First-principles data

compound & symmetry & method & formation energy [eV per atom] & expt. \\
\hline
CaTa4O11 & P6322 & vdW-DF2 & -3.29 & - \\
KDP-type NH6AsO4 & - & RPBE & -0.77 & formation enthalpy -251.47 kcal/mol (298 K) \\
Ba2BiInSe5 & No. 36 & DFT-LDA & -1.24 & - \\
Y3Sc2Al3O12 & Ia-3d & rVV10 & -3.63 & - \\
WB4 & P63/mmc & HSE06+D3 & -0.27 & - \\
Cd12Ge17B8O58 & No. 81 & HSE & -1.77 & - \\
Zr2SnC MAX phase & - & optB86b-vdW & -0.88 & - \\
cubic Laves phase TmPt2 & - & MS2 & -1.12 & - \\
zinc-blende InP & F-43m & r2SCAN0 & -0.45 & formation enthalpy -88.7 kJ/mol (298 K) \\
Cr2SiO4 & No. 70 & r2SCAN0 & -2.59 & - \\
cubic Gd2O3 & - & revPBE+D3 & -3.46 & formation enthalpy -1819.6 kJ/mol (298.15 K) \\
Ba2YGaTe5 & Cmc21 & HSE & -1.52 & - \\
CrF3 & R-3c & r²SCAN & -3.10 & formation enthalpy -1159 kJ/mol, or -3.003 eV/atom (298 K) \\
InTe-II & - & HSEsol & -0.35 & InTe (I4/mcm): formation enthalpy -17.2 kcal/mol (298 K) \\
Fe2CoGa & No. 216 & revPBE+D3 & -0.20 & - \\
cubic V3Si & - & BLYP & -0.31 & formation enthalpy -36 kcal/mol (298 K) \\
EuIn2As2 & P63/mmc & GGA-PBEsol & -0.62 & - \\
Re3B & No. 63 & GGA-PBEsol & -0.23 & - \\
Bi4O3(BO3)2 & No. 14 & DFT-LDA & -1.93 & - \\
rutile OsO2 & - & rev-vdW-DF2 & -1.04 & formation enthalpy -294.55 kJ/mol, or -1.0176 eV/atom (298 K) \\
cubic Laves phase LaRh2 & - & MS2 & -0.66 & - \\
B1 PbSe & - & HSE06+D3 & -0.61 & formation enthalpy -102.9 kJ/mol (298 K) \\
orthorhombic BaBr2 & - & optB88-vdW & -2.37 & formation enthalpy -2.62 eV/atom (298 K) \\
Sc5Si3 & P63/mcm & optB86b-vdW & -0.80 & formation enthalpy -719.1 kJ/mol (solute-solvent drop calorimetry at 1473 K) \\
tetragonal TlSe & - & r2SCAN0 & -0.43 & formation enthalpy -61.1 kJ/mol (tetragonal, 298 K) \\
Ag3CuS2 & No. 141 & rev-vdW-DF2 & -0.07 & - \\
Ni3B & No. 62 & revTPSS & -0.28 & formation enthalpy -88.9 kJ/mol (orthorhombic, 298 K) \\
TmPO4 & No. 141 & revPBE & -2.86 & formation enthalpy -1965 kJ/mol, or -3.394 eV/atom (powder, 298.15 K, oxide-melt solution calorimetry) \\
MoF5 & No. 12 & r2SCAN+U+rVV10 & -2.62 & formation enthalpy -1385 kJ/mol \\
inverse spinel NiFe2O4 & Imma & BLYP & -1.27 & NiFe2O4 (trevorite, Fd-3m): formation enthalpy -258.1 kcal/mol \\
NaV2O4 & No. 15 & optB86b-vdW & -2.40 & - \\
chiolite Na5Al3F14 & - & MACE-MPA-0 (a learned potential that was trained on PBE), at its own relaxed structure and not DFT's & -3.23 & formation enthalpy -7581.4 kJ/mol (chiolite, single crystal, 298.15 K, solid-electrolyte emf) \\